Simulation summary

Formula & Symmetry & System & Method & Result & experiment \\
\hline
Ca2MgAu & Cmmm, orthorhombic & - & MS0 & V/N 27 Å³ per atom & - \\
MgAl2Te4 & I-4, tetragonal & - & GGA-PBEsol & static dielectric constant ε0 10 & - \\
In5AlP4As2 & P3m1, trigonal & keeping the Ga5AlP4As2 lattice & r²SCAN & nearest-neighbor distance averaged over all atoms 2.298 Å; mean In-site bond distance (CN = 4) 2.470 Å & - \\
CaPN & P21/m & - & HSE & lowest zone-centre optic mode frequency (negative when imaginary) 111.1 cm^-1 & - \\
La4Ti3O12 & R-3, rhombohedral & - & GGA-PBEsol & V/N 12 Å³ per atom & volume = 12.33 Å³/atom (diffraction) \\
RbLiWO4 & I-4, tetragonal & - & r²SCAN & V/N 19 Å³ per atom & - \\
CsK2Cl3 & P-3m1 & - & LDA & V/N 32 Å³ per atom & - \\
Hf2PtNiGe2 & P-4m2 & - & r²SCAN & ρ_calc 11.71 g/cm^3; nearest-neighbor distance averaged over all atoms 2.560 Å; a-axis lattice constant 4.213 Å; cell length c 6.042 Å; mean Hf-site bond distance (CN = 10) 2.833 Å & - \\